First-principles data

[rev-vdW-DF2] NbS5SeW2 (space group #8), two-dimensional structure, 1L (remark: doubtful: it includes the strain energy of another functional's geometry): ΔE_f = -0.9 eV/atom
[GGA-PBEsol] Cd3SeTe2 (space group #119): a = 4.492 Å, cell length c = 18.92 Å
[AM05] cubic indium(III) nitride: atomic volume = 16 Å3/atom; vs expt.: InN (P63mc): volume = 15.39 Å³/atom (diffraction)
[r2SCAN+SOC] ordered Ba0.5Ca0.5Ga2P2 (space group #164), point defect F_{i}⁰, 30 atoms/cell: density of states within about 0.4 eV of the Fermi energy = 0.099 states/eV per atom
[HSE06@PBE] SnPb3SSe2Te (space group Pmmm) (remark: doubtful: the k-points may have missed a band edge, or a crossing of bands): calculated E_LUMO − E_HOMO = 0.000 eV
[LDA] TiSnSe4 (space group P2/m), sheet, 1 layer: WF = 5.7 eV
[GGA-PBE] ordered Hf0.5Ti0.5C (010) surface (space group #59), 9.1 Å slab: WF = 4.1 eV
[PET-OMat-S (machine-learned potential)] PtSn4 (001) surface (space group #68), 9.8 Å slab: surface energy γ = 0.5 J/m2
[GGA-PBE] scheelite-type zirconium germanate (001) surface, 10.7 Å slab: ionization energy = 7.5 eV
[SevenNet-l3i5 (machine-learned potential)] 4H-Ba0.5Sr0.5MnO3 (remark: not the ground state): atomic volume = 13 Å3/atom
[HSE06@PBE] zincblende cadmium selenide (110) surface, 8.6 Å slab: ionization energy = 6.2 eV; vs expt.: CdSe (phase not stated): ionisation energy = 6.62 eV (single crystal, (110) face, 1x1 surface)
[RPBE] tetragonal Bi2Pd (100) surface, 6.7 Å slab: WF = 4.2 eV
[LDA] ordered Ta0.5Nb0.5N (space group #187): density of states within about 0.4 eV of the Fermi energy = 0.097 states/eV per atom
[MACE-MPA-0+D3(BJ) (machine-learned potential)] ordered HgS0.125Se0.125Te0.75 (space group #25): compression modulus = 38 GPa
[GGA-PBE] CoNi2Si6 (space group P-3m1), (10-10) surface, 6.6 Å film: calculated band gap = 0.0 eV
[GGA-PBEsol] ordered Ga0.75Al0.25As0.75Sb0.25 (space group #6), point defect Ge_{Al}, substituted fraction x = 1/4 (remark: doubtful): substitution energy = 1.1 eV